Calculated properties

At the r²SCAN level, β-Ga2O3 [C2/m] (remark: without LO-TO splitting) shows a top zone-centre optical mode of 762 1/cm. When Ga2O3 (C2/m) is measured, the highest zone-centre phonon is 766.7 cm⁻¹ (β, 298 K, Ag(10), highest Raman-active mode). According to PET-OMat-S (machine-learned potential), MnCr2S4 (manganese thiochromite) [P-1] (remark: doubtful) has a V/N of 17.6 Å³/atom. Experimentally, MnCr2S4 (Fd-3m) has a volume of 18.45 Å³/atom (diffraction). At the BEEF-vdW level, Sr3Al2As3P [C2] shows a V/N of 27.1 Å³/atom. At the WC level, PtCo3 [Pm-3m] shows a magnetization M of 1.39 μB/atom. At the PBEsol level, Li2H4O2BrI [Pmm2] (+0.5% uniaxial strain parallel to [001]) shows a strain energy of 0.018 meV atom⁻¹ and a tension-positive uniaxial stress of 0.174 GPa. At the PBEsol level, Pb3GeSi6 [R3m] shows a ΔE_f of 0.35 eV atom⁻¹. At the r²SCAN level, CsTlSiCl5Br [Imm2] (remark: doubtful) shows a harmonic mean of the directional hole effective masses of 1.458 mₑ. At the HSE06 level, SrAg6F8 [R-3] (-3% uniaxial strain along [1-100]) shows a calculated electronic band gap of 2.25 eV.